At the LDA+SOC level, CdAgPdBa in R3m (cell parameters taken from BaPdAgIn) shows a DOS near EF (about ±0.2 eV) of 0.460 states/eV per atom and an average Fermi velocity of 5.779 10⁵ m/s. According to GGA-PBEsol, IrKS2 in P6_3/mmc (remark: without LO-TO splitting) has an ω_max(Γ) of 349 cm-1. At the r²SCAN level, Lu3Y2GaN6 in P-6m2 shows a formation energy from the elements of -1.58 eV per atom. At the DD-r2SCANH level, Sn3ZrS4Se4 in P3m1 shows a theoretical band gap Eg of 1.21 eV. At the GGA-PBEsol level, ZnTi2Zr3 in P4/mmm shows a mean atomic volume of 19.0 A^3/atom. According to rev-vdW-DF2, TiIrCo4 in F-43m (remark: doubtful: it includes the strain energy of another functional's geometry) has a formation energy from the elements of -0.23 eV per atom. At the rVV10 level, CaSnO3 in C2/m shows a mean atomic volume of 14.2 A^3/atom. In the lab, CaSnO3 (Pm-3m) shows a volume of 10.97 Å³/atom (diffraction). According to HSE, SnGaAuS4 in I-4 has an electron effective mass m* of 0.21 m0.